| Formula | Space group | Case | Method | Remark | Highest zone-center phonon [cm-1] | experimental value |
|---|---|---|---|---|---|---|
| cubic perovskite PbSnO3 | Pm-3m | at 9 GPa | GGA-PBEsol | without LO-TO splitting | 751 | - |
| Ge5Si | P3m1, No. 156 | (0001)-plane biaxial strain: +2%, cell clamped out of plane | Tersoff (force field) | without LO-TO splitting | 410 | - |
| AlScO3 | R3c, No. 161 | - | GGA-PBE | without LO-TO splitting | 680 | - |
| GaAlPSb | Pmm2 | - | PET-OMat-S (machine-learned potential) | without LO-TO splitting | 381 | - |
| ordered InP0.2As0.8 | I-4, No. 82 | (001) in-plane biaxial strain of +1% | GFN1-xTB (tight binding) | without LO-TO splitting | 323 | - |
| VSSe | - | 2D sheet, in-plane strain: +1%, biaxial | BLYP | without LO-TO splitting | 366 | - |
| MoO3-II | P21/m | - | r2SCAN+rVV10 | without LO-TO splitting | 1048 | MoO3 (α, orthorhombic, Pnma): highest zone-centre phonon = 995 cm⁻¹ (powder, Raman-active modes only, Raman scattering) |
| ReYSi | P4/nmm, No. 129 | - | PET-OMat-S (machine-learned potential) | without LO-TO splitting | 335 | - |
| Ag2Se | I4/mmm, No. 139 | (001)-plane biaxial strain: +1%, cell clamped out of plane | GGA-PBE | without LO-TO splitting | 66 | - |
| ordered AlP0.5As0.25Sb0.25 | Pmm2, No. 25 | uniaxial [010] strain of +2%, laterally clamped | GGA-PBEsol | without LO-TO splitting | 391 | - |
| Cu2AlGaO4 | P-3m1 | - | MACE-MPA-0 (machine-learned potential) | without LO-TO splitting | 724 | - |
| Mn2SmSi2 | I4/mmm, No. 139 | (001) in-plane biaxial strain of -2% | MACE-MPA-0 (machine-learned potential) | without LO-TO splitting | 354 | - |
| β-GaS | P63/mmc | +3% biaxial strain in the (0001) plane, other dimensions held | PBE+D3(BJ) | without LO-TO splitting | 337 | unstrained GaS (hexagonal layered, P63/mmc): highest zone-centre phonon = 360 cm⁻¹ (300 K, Raman spectroscopy) |
| Li4NBr | P-43m, No. 215 | - | revPBE | without LO-TO splitting | 697 | - |
| HgAc4LiGe2 | R-3m, No. 166 | - | PET-MAD-S 1.6 (machine-learned potential) | without LO-TO splitting | 253 | - |
| β-Si3N4 | P63/m | +2.4% biaxial strain in the (0001) plane | GGA-PBEsol | without LO-TO splitting | 997 | unstrained Si3N4 (beta, P63/m): highest zone-centre phonon = 1045 cm⁻¹ (ceramic, 300 K, micro-Raman) |
| Pb2HfNbO6 | Pmm2 | - | MACE-MPA-0 (machine-learned potential) | without LO-TO splitting | 577 | - |
| spinel CdY2S4 | - | (001) in-plane biaxial strain of +1.5% | r2SCAN meta-GGA | without LO-TO splitting | 330 | - |
| ordered Sn0.5Ge0.5Se | R-3m, No. 166 | under uniaxial strain of +2.4% in the [11-20] direction | GGA-PBEsol | without LO-TO splitting | 154 | - |
| CeNi4Cd | F-43m | +0.75% uniaxial strain along [001] | GGA-PBE | without LO-TO splitting | 282 | - |
| RuCoCuAl | F-43m | - | GGA-PBEsol | without LO-TO splitting | 338 | - |
| SnSrTa2O6 | P4/mmm | - | MACE-MPA-0 (machine-learned potential) | without LO-TO splitting | 607 | - |
| ZnHgAsI | P3m1, No. 156 | - | PET-MAD-S 1.6+D3(BJ) (machine-learned potential) | without LO-TO splitting | 249 | - |
| AgAsO3 | C2/c, No. 15 | - | GGA-PBE | without LO-TO splitting | 851 | - |
| In3P2Sb | P3m1 | - | DFT-LDA | without LO-TO splitting | 315 | In3P2Sb (alloy, F-43m): highest zone-centre phonon = 295 cm⁻¹ (film, room-temperature Raman scattering) |
| TiSi | Cmmm, No. 65 | - | optB86b-vdW | without LO-TO splitting | 359 | - |
| C11b WSi2 | - | uniaxial [100] strain of -3%, laterally clamped | GGA-PBEsol | without LO-TO splitting | 452 | WSi2 (I4/mmm): highest zone-centre phonon = 450 cm⁻¹ (film, Raman scattering) |
| HfAg3C | Pm-3m | - | DFT-LDA | without LO-TO splitting | 481 | - |
| NbSiC2 | Pm, No. 6 | - | PET-OMAD-S (machine-learned potential) | without LO-TO splitting | 774 | - |
| nickeline (NiAs) | - | at p = 7.5 GPa | GGA-PBEsol | without LO-TO splitting | 324 | - |
| GaBP2 | P3m1, No. 156 | uniaxial [0001] strain of +2%, laterally clamped | GGA-PBE | without LO-TO splitting | 668 | - |
| SnS | P63mc, No. 186 | - | r2SCAN+rVV10 | doubtful: it relaxed to a cell whose proportions differ from the given one's by over 8%; without LO-TO splitting | 303 | - |